According to DFT-LDA, C3Si5 (space group Pm) has a calculated E_gap of 0.00 eV.
At the DFT (PBEsol) level, SrMnO3 (space group C2221) (+1.5% biaxial strain in the (001) plane) (remark: not the ground state) shows a calculated E_gap of 0.50 eV. Experiment gives SrMnO3 (4H hexagonal perovskite, P63/mmc) a band gap of 2.5 eV (film, UV-Vis transmission).
According to DFT (PBE), Ta2WMo2 intermetallic (space group I4mm) (+1.5% biaxial strain in the (001) plane) has a calculated E_gap of 0.00 eV.
At the r2SCAN meta-GGA level, an atomically thin sheet of Pt2SSe3 (+2% biaxial strain in its plane) shows a calculated E_gap of 1.47 eV.